Compound & Space group & Method & Average volume per atom [Å3/atom] & experiment \\
\hline
orthorhombic Li$_{2}$GeSe$_{3}$ & Cmc2$_{1}$ & DFT (r2SCAN) & 24 & - \\
tetragonal CaLa$_{3}$Sb$_{2}$ & I4mm & DFT (PBEsol) & 31 & - \\
cubic CsAgTe & P2$_{1}$3 & r²SCAN+rVV10 & 37 & - \\
LiH & P63/mmc & DFT (r2SCAN) & 8 & LiH (Fm-3m): volume 8.16 Å³/atom (diffraction) \\